Simulation summary

Calculations on ThZn₄C₄ (I4/m) (keeping the ThAl₄C₄ lattice) with GGA-PBEsol yield a calculated band gap of 0.00 eV. Calculations on MgZnGeO₄ (I2₁2₁2₁) (-1.2% axial strain in the [010] direction) with HSE06@PBE yield a calculated band gap of 4.24 eV. Calculations on L10 FePd (P4/mmm) (spins ferromagnetic) with WC yield a calculated band gap of 0.00 eV. Calculations on α-gallium arsenate with PBE0@PBE yield a calculated band gap of 5.60 eV. With GGA-PBE, we obtain for Cu₃Fe (Fm3̄m) (keeping the Ni₃Fe lattice) a calculated band gap of 0.00 eV. With r²SCAN, we obtain for Se (Pbam) a calculated band gap of 0.00 eV. When Se (P3121) is measured, the band gap is 1.8 eV (298 K). Calculations on MgZnO2 (P4/mmm) (+2% uniaxial strain along [100]) with GW (G0W0 from PBE) yield a calculated band gap of 3.48 eV. Measurements on MgZnO2 (alloy, P63mc) find a band gap of 4.5 eV (film). With WC, we obtain for Al3P2As (P3m1) a calculated band gap of 1.22 eV. With GGA-PBE, we obtain for Cd₅S₄Te (I4̄m2) a calculated band gap of 0.43 eV. Experimentally, CdS0.8Te0.2 (alloy, wurtzite, P63mc) has an optical gap of 2.0 eV (film, direct allowed transition, optical transmission). With GGA-PBEsol, we obtain for K₂ZrWO₆ (P4/mmm) (at 12 gigapascals) a calculated band gap of 0.00 eV. With HSE06@PBE, we obtain for Al2SeS (P-6m2) (on the lattice of Ga2SeS) a calculated band gap of 1.81 eV. Calculations on TaSi7C8 (R3m) (+1.6% uniaxial strain along [0001]) with GGA-PBE yield a calculated band gap of 0.00 eV.